First-principles data

We ran r2SCAN+D3(BJ) on C49 TiSi2 [Cmcm, #63] and found that its mean atomic volume is 13.8 A^3/atom. In the lab, TiSi2 (Fddd) shows a volume of 14.14 Å³/atom (diffraction).

When Mo2W [Cmmm, #65] is calculated with r²SCAN, the mean atomic volume is 15.7 A^3/atom.